{"formula": "rhombohedral KLiBi2O6", "sg": "R32, no. 155", "xc": "SevenNet-l3i5 (machine-learned potential)", "remark": "without LO-TO splitting", "ω_max(Γ) [cm⁻¹]": 641}
{"formula": "orthorhombic CoPtNi2", "sg": "Pmmm, no. 47", "xc": "EAM (force field)", "remark": "without LO-TO splitting", "ω_max(Γ) [cm⁻¹]": 294}
{"formula": "cubic silver fluoride (AgF)", "sg": "Pm-3m, no. 221", "case": "(001) in-plane biaxial strain of +2%, no out-of-plane cell relaxation", "xc": "PBEsol", "remark": "without LO-TO splitting", "ω_max(Γ) [cm⁻¹]": 131, "measured": "unstrained AgF (NaCl structure, Fm-3m): zone-centre TO phonon 5.1 THz"}
{"formula": "4H-SiC", "sg": "P63mc", "case": "-2% uniaxial strain along [11-20]", "xc": "MACE-MPA-0 (machine-learned potential)", "remark": "without LO-TO splitting", "ω_max(Γ) [cm⁻¹]": 883, "measured": "unstrained SiC (3C (zinc blende), F-43m): highest zone-centre phonon 797.5 cm⁻¹ (292 K, FTIR reflectance)"}
{"formula": "rhombohedral Ir4GeSi3", "sg": "R3, no. 146", "xc": "MACE-MPA-0 (machine-learned potential)", "remark": "without LO-TO splitting", "ω_max(Γ) [cm⁻¹]": 320}
{"formula": "cubic Ta5W3", "sg": "Im-3m, no. 229", "xc": "PET-OMat-S (machine-learned potential)", "remark": "without LO-TO splitting", "ω_max(Γ) [cm⁻¹]": 188}
{"formula": "TaSiC2", "sg": "P63mc", "xc": "MACE-MPA-0 (machine-learned potential)", "remark": "without LO-TO splitting", "ω_max(Γ) [cm⁻¹]": 611}
{"formula": "hexagonal chromium antimonide (CrSb)", "sg": "P63/mmc, no. 194", "case": "lattice fixed to that of TiSb", "xc": "PBEsol", "remark": "without LO-TO splitting", "ω_max(Γ) [cm⁻¹]": 207}
{"formula": "tetragonal FePtNi6", "sg": "P4/mmm, no. 123", "xc": "PET-OMat-S (machine-learned potential)", "remark": "without LO-TO splitting", "ω_max(Γ) [cm⁻¹]": 273}
{"formula": "tetragonal Ti2AgCu", "sg": "P4mm, no. 99", "xc": "PBE", "remark": "without LO-TO splitting", "ω_max(Γ) [cm⁻¹]": 291}
{"formula": "SC16 gallium arsenide", "xc": "Tersoff (force field)", "remark": "without LO-TO splitting", "ω_max(Γ) [cm⁻¹]": 317, "measured": "GaAs (F-43m): highest zone-centre phonon 269.1 cm⁻¹ (polycrystal, 295 K, micro-Raman)"}
{"formula": "hcp Rh", "sg": "P63/mmc", "case": "at 3 GPa", "xc": "r²SCAN", "remark": "without LO-TO splitting", "ω_max(Γ) [cm⁻¹]": 253}
{"formula": "monoclinic RuCoPd2Si8", "sg": "P2/m, no. 10", "xc": "PET-OMat-S (machine-learned potential)", "remark": "doubtful: it relaxed to a cell whose proportions differ from the given one's by over 8%; without LO-TO splitting", "ω_max(Γ) [cm⁻¹]": 384}
{"formula": "AlGa2N3", "sg": "P-3m1", "xc": "PET-OMat-S+D3(BJ) (machine-learned potential)", "remark": "without LO-TO splitting", "ω_max(Γ) [cm⁻¹]": 698}
{"formula": "YTaO4", "sg": "P-4m2", "xc": "PBEsol", "remark": "without LO-TO splitting", "ω_max(Γ) [cm⁻¹]": 670, "measured": "YTaO4 (C2/c): highest zone-centre phonon 825 cm⁻¹ (powder, Raman at room temperature)"}
{"formula": "monoclinic In3Ga4AlAs8", "sg": "Pm, no. 6", "xc": "PET-OMat-S (machine-learned potential)", "remark": "without LO-TO splitting", "ω_max(Γ) [cm⁻¹]": 340}
{"formula": "rhombohedral Ba2OTe", "sg": "R-3m, no. 166", "case": "biaxially strained by -0.75% in the (11-20) plane", "xc": "PBE", "remark": "without LO-TO splitting", "ω_max(Γ) [cm⁻¹]": 214}
{"formula": "zinc-blende SiGe", "sg": "F-43m", "case": "-0.75% biaxial strain in the (001) plane", "xc": "PBEsol", "remark": "without LO-TO splitting", "ω_max(Γ) [cm⁻¹]": 414, "measured": "Si0.5Ge0.5 (diamond-type random alloy, Fd-3m): highest zone-centre phonon 490 cm⁻¹ (film, 300 K, Raman scattering)"}
{"formula": "tetragonal MgFeO2", "sg": "P4/mmm, no. 123", "xc": "SevenNet-l3i5 (machine-learned potential)", "remark": "without LO-TO splitting", "ω_max(Γ) [cm⁻¹]": 535}
{"formula": "orthorhombic MnCoB", "sg": "Pnma, no. 62", "xc": "PET-OMat-S (machine-learned potential)", "remark": "not the ground state; without LO-TO splitting", "ω_max(Γ) [cm⁻¹]": 588}
{"formula": "LiPdGa2", "sg": "Fm-3m", "case": "+0.8% biaxial strain in the (001) plane", "xc": "r²SCAN", "remark": "without LO-TO splitting", "ω_max(Γ) [cm⁻¹]": 355}
{"formula": "rhombohedral Al2PBi", "sg": "R-3m, no. 166", "xc": "revPBE+D3(BJ)", "remark": "without LO-TO splitting", "ω_max(Γ) [cm⁻¹]": 317}
{"formula": "hexagonal Tl3ClBr2", "sg": "P-6m2, no. 187", "xc": "PBEsol", "remark": "without LO-TO splitting", "ω_max(Γ) [cm⁻¹]": 144}
{"formula": "rhombohedral Na2HCl", "sg": "R-3m, no. 166", "xc": "PBEsol", "remark": "without LO-TO splitting", "ω_max(Γ) [cm⁻¹]": 656}
{"formula": "trigonal Ni2SeTe", "sg": "P-3m1, no. 164", "xc": "PET-OMat-S (machine-learned potential)", "remark": "without LO-TO splitting", "ω_max(Γ) [cm⁻¹]": 224}
{"formula": "trigonal ScCu2InO4", "sg": "P-3m1, no. 164", "xc": "r²SCAN+D3(BJ)", "remark": "without LO-TO splitting", "ω_max(Γ) [cm⁻¹]": 746}
{"formula": "tetragonal YInN2", "sg": "I41/amd, no. 141", "xc": "SevenNet-l3i5 (machine-learned potential)", "remark": "without LO-TO splitting", "ω_max(Γ) [cm⁻¹]": 489}
{"formula": "rhombohedral Pb2SnTiO6", "sg": "R3m, no. 160", "xc": "PBEsol", "remark": "without LO-TO splitting", "ω_max(Γ) [cm⁻¹]": 775}
{"formula": "trigonal Li2ScAlO4", "sg": "P-3m1, no. 164", "xc": "SevenNet-0 (machine-learned potential)", "remark": "without LO-TO splitting", "ω_max(Γ) [cm⁻¹]": 895}
{"formula": "InGaPAs", "sg": "P3m1", "case": "at 4 GPa", "xc": "PET-OMAD-S (machine-learned potential)", "remark": "without LO-TO splitting", "ω_max(Γ) [cm⁻¹]": 333}
{"formula": "cubic Al4As3P", "sg": "P-43m, no. 215", "xc": "PBE", "remark": "without LO-TO splitting", "ω_max(Γ) [cm⁻¹]": 385}
{"formula": "Cs2VPbCl6", "sg": "Fm-3m", "xc": "revPBE", "remark": "without LO-TO splitting", "ω_max(Γ) [cm⁻¹]": 264}